Computed values

Ag2ZnSnO4 in C2/m, monoclinic, (010) surface, 8.0 Å film by GGA-PBE => average nearest-neighbor distance ⟨dNN⟩ 2.046 angstrom, film thickness measured between the outermost atomic centers 6.748 angstrom, minimum nearest-neighbour distance 1.963 angstrom
RbAlF4 in P4/mbm, tetragonal by GGA-PBEsol => ω_max(Γ) of the simulation cell 662.8 cm⁻¹
Hf2ZrTiN4 in P2/m, monoclinic by SCAN => DOS within ~0.4 eV of EF 0.364 states/eV per atom
MoCo3 in Pm-3m, cubic, (111) surface, 8.2 Å film by GGA-PBEsol => average nearest-neighbor distance ⟨dNN⟩ 2.414 angstrom, film thickness measured between the outermost atomic centers 6.093 angstrom, minimum nearest-neighbour distance 2.388 angstrom
Sc3InN4 in P4/mmm by GGA-PBEsol => a 3.185 angstrom, c 9.075 angstrom
In2Ga3P5 in Imm2, (100) surface, 8.0 Å film by GGA-PBE => EA 3.90 eV
HfTiGeSi3 in C2, monoclinic, (100) surface, 6.4 Å film by GGA-PBEsol => E_surf 1.89 J m-2
B31 RhGe by GGA-PBE => a 5.717 angstrom, b 3.345 angstrom, c 6.496 angstrom, ρ 9.385 g/cm³, average nearest-neighbor distance ⟨dNN⟩ 2.494 angstrom, minimum nearest-neighbour distance 2.494 angstrom; vs measured: a = 5.7, b = 3.25, c = 6.48 Å (diffraction, on the paper's own axes), density 9.7 g/cm³ (calculated from X-ray cell)
InGaN2 in R-3m, (11-20) surface, 9.4 Å film by r²SCAN => average nearest-neighbor distance ⟨dNN⟩ 2.029 angstrom, film thickness measured between the outermost atomic centers 8.428 angstrom, minimum nearest-neighbour distance 1.924 angstrom
Sn2Si3Ge5 in C2, monoclinic, carbon on the germanium site (site 2 of 3), 6.67% C by r²SCAN => a 12.71 angstrom, b 5.693 angstrom, c 8.943 angstrom, mean distance between the dopant and its 4 nearest neighbours 2.132 angstrom, relative change in volume per atom -4.094 %
MoPt, slab cut parallel to the (001) plane, about 10 Å thick ({10-10} on the underlying hexagonal axes), with Ir for the outermost Pt by GGA-PBE => DOS within ~0.2 eV of EF 0.810 states/eV per atom
SrMn2P2 in P-3m1, trigonal by DFT-LDA => DOS within ~0.4 eV of EF 0.864 states/eV per atom, spin polarization around the Fermi energy -9.69 %, largest atomic spin magnetic moment 1.541 Bohr magnetons
ZnAl3C3 in R3m, rhombohedral, (11-20) surface, 8.4 Å film by DFT-LDA => DOS within ~0.2 eV of EF 0.381 states/eV per atom
CoNi2Al3 in P4/mmm, tetragonal, (110) surface, 8.0 Å film by MEAM (force field) => E_surf 1.50 J m-2
BaPtSi3 in I4mm, tetragonal by GGA-PBEsol => enthalpy of formation -0.71 eV atom⁻¹
Al6Co2Ni in P-31m, trigonal by MEAM (force field) (remark: doubtful: it relaxed to a cell whose proportions differ from the given one's by over 8%) => atomic volume 14.2 Å³ per atom
In3GaO6 in R3, neutral Ga vacancy, 40-atom cell, from the pure elements by PET-OMat-S (machine-learned potential) => energy of formation 9.03 eV
GeSiO4 in C2221, N substituting for O (site 1 of 2), 12.5% N by HSE06@PBE (remark: doubtful) => calculated largest energy gap near the Fermi level 2.929 eV
In2Al2SbPAs2 in Pm, monoclinic by LAK (remark: doubtful: it includes the strain energy of another functional's geometry) => InAlPAs–InAlSbAs mixing energy (Pmn21 endmembers as reference) 19.61 meV atom⁻¹
CsKAgBiI4Br2 in I-4m2, tetragonal by PET-OMAD-S (machine-learned potential) => atomic volume 39.5 Å³ per atom
TaWS4 in C2/m, monoclinic, two-dimensional structure, 2 layers by GGA-PBE => DOS within ~0.2 eV of EF 0.421 states/eV per atom
C15 YIr2 in Fd-3m, Zr substituting for Y, 25% Zr by r²SCAN (remark: doubtful: the average over energy may be far from the value at the Fermi level itself, and can even change the other way) => DOS within ~0.4 eV of EF 0.698 states/eV per atom
Li4SSe in R-3m, rhombohedral, (11-20) surface, 4.2 Å film by GGA-PBE => average nearest-neighbor distance ⟨dNN⟩ 2.406 angstrom, film thickness measured between the outermost atomic centers 2.181 angstrom, minimum nearest-neighbour distance 2.384 angstrom
Na2LiSc3N3Cl3 in Cm, monoclinic by GGA-PBEsol (remark: doubtful) => hole conductivity effective mass (directional harmonic mean) 5.308 m0
K2Al2ZrO6 in R-3m, rhombohedral by GGA-PBEsol => calculated Eg 2.72 eV
TiVSi4 in P21/m, monoclinic, (010) surface, 7.1 Å film by GGA-PBE => average nearest-neighbor distance ⟨dNN⟩ 2.452 angstrom, film thickness measured between the outermost atomic centers 5.613 angstrom, minimum nearest-neighbour distance 2.374 angstrom
Sc2Ni2Sn in P4/mbm, (100) surface, 10.7 Å film by r²SCAN => DOS within ~0.2 eV of EF 0.517 states/eV per atom
W2SSe3 in Pmn21, neutral S interstitial, 24-atom cell, from the pure elements by PBE+D3(BJ) => energy of formation 2.28 eV
ZrSnS3Se in P3m1, trigonal, phosphorus on the sulfur site (site 2 of 3), 1 in 12 by PBE+D3(BJ) (remark: doubtful) => M_tot per cell 0.315 Bohr magnetons, largest atomic spin magnetic moment 0.039 Bohr magnetons
Li2NbBiO6 in R-3, rhombohedral by DFT-LDA => effective mass of electrons 0.81 m0
Ta2O5 in Cmmm, orthorhombic, (010) surface, 13.1 Å film by SevenNet-0+D3(BJ) (machine-learned potential) => E_surf 0.85 J m-2
ScAl5N6 in C2/m, monoclinic, sulfur on the nitrogen site (site 2 of 2), 1 in 18 by GGA-PBEsol (remark: doubtful) => M_tot per cell 0.219 Bohr magnetons, largest atomic spin magnetic moment 0.055 Bohr magnetons